Formula & Space group & Theory & Average volume per atom [Å³ per atom] & experimental value \\
\hline
BC8 carbon & - & r2SCAN & 5.6 & C (Fd-3m): volume 5.67 Å³/atom (313 K, diffraction) \\
cubic perovskite cesium calcium tribromide & Pm$\bar{3}$m & PBEsol & 36.0 & - \\